First-principles data

Calculations on BaO₆P₂ (P3̄1m, no. 162) (constrained to the RaP₂O₆ lattice) with HSE06 hybrid DFT yield a theoretical direct gap E_g,dir of 6.428 eV. With optB88-vdW, we obtain for fergusonite LaNbO₄ (C2/c, no. 15) (biaxially strained by -2% in the (010) plane) a theoretical direct gap E_g,dir of 3.898 eV. Experiment gives LaNbO4 (C2/c) an optical gap of 4.35 eV (from a fit that allows for excitons, at an unstated temperature, by diffuse reflectance, on a powder). With B3LYP, we obtain for AlAs₃In₂ (Imm2, no. 44) a theoretical direct gap E_g,dir of 1.320 eV. With HSE06 hybrid DFT, we obtain for θ-Al2O3 (C2/m) a theoretical direct gap E_g,dir of 6.875 eV. In the lab, Al2O3 (α (sapphire), R-3c) shows a band gap of 8.8 eV. Calculations on H₄K₄S₃Te (P1, no. 1) with PBE0 yield a theoretical direct gap E_g,dir of 3.100 eV. With DD-r2SCANH, we obtain for Al₂Br₈CdZn (P1, no. 1) (constrained to the ZnCdAl₂Cl₈ lattice) a theoretical direct gap E_g,dir of 4.954 eV. Calculations on Al₂GaInN₄ (I4̄, no. 82) ((001) plane strained biaxially by +3%, remaining dimensions unchanged) with MS0 yield a theoretical direct gap E_g,dir of 2.056 eV. Calculations on B3PAsSb (Cm) with CAM-B3LYP yield a theoretical direct gap E_g,dir of 4.727 eV. With GW (G₀W₀@HSE06), we obtain for RbSr2TaO5 (Immm) a theoretical direct gap E_g,dir of 5.752 eV. With v2-sregTM, we obtain for N (P42/mnm) a theoretical direct gap E_g,dir of 7.306 eV. Experimentally, N2 (Pa-3) has an optical gap of 8.5 eV (film, 6 K, VUV absorption). Calculations on Br₄CsH₂Rb (I422, no. 97) (constrained to the CsRbH₂Cl₄ lattice) with r2SCAN meta-GGA yield a theoretical direct gap E_g,dir of 5.351 eV. Calculations on Mg2Si (Fm-3m) (+3% biaxial strain in the (110) plane, other dimensions held) with HLE17 yield a theoretical direct gap E_g,dir of 1.815 eV. In the lab, unstrained Mg2Si (antifluorite, Fm-3m) shows a smallest direct gap of 2.27 eV (E0 transition at k = 0, tentative assignment, electroreflectance). With DD-RSH-CAM, we obtain for AlBN₂ (P4̄m2, no. 115) (uniaxial [100] strain of -1.5%) a theoretical direct gap E_g,dir of 5.300 eV. With MS-PBEl, we obtain for ordered In₀.₇₅Al₀.₂₅P (R3m, no. 160) (constrained to the In₃AlAs₄ lattice) a theoretical direct gap E_g,dir of 0.747 eV. When In0.75Al0.25P (alloy, P63mc) is measured, the band gap is 2.05 eV (nanostructure, 300 K, cathodoluminescence). With DFT (PBEsol), we obtain for ordered Zn₀.₄Cd₀.₆Te (I4̄m2, no. 119) a theoretical direct gap E_g,dir of 0.782 eV. As measured, Zn0.4Cd0.6Te (alloy, F-43m) has a band gap of 1.84 eV (film, 4.5 K, exciton photoluminescence plus binding energy). With DD-r2SCANH, we obtain for MgYScHfO6 (R3) (-1.2% biaxial strain in the (0001) plane) a theoretical direct gap E_g,dir of 7.650 eV.